## CsYZnSe3 (Cmcm, #63)
HSE06+D3 results
calculated minimum vertical gap between the valence and conduction bands: 3.10 eV
experiment: band gap = 2.41 eV ((010) face, optical)

## Cs3Nb2AsSe11 (Cc), on the r2SCAN+rVV10 structure
an optimally tuned hybrid with spin-orbit coupling results
calculated minimum vertical gap between the valence and conduction bands: 2.39 eV

## rhombohedral CsGeBr3 (R3m)
r2SCANh results
calculated minimum vertical gap between the valence and conduction bands: 2.18 eV

## roquesite (CuInS2), geometry optimized with r2SCAN
LAK results
calculated minimum vertical gap between the valence and conduction bands: 0.63 eV
experiment: band gap = 1.5 eV (chalcopyrite, 298 K)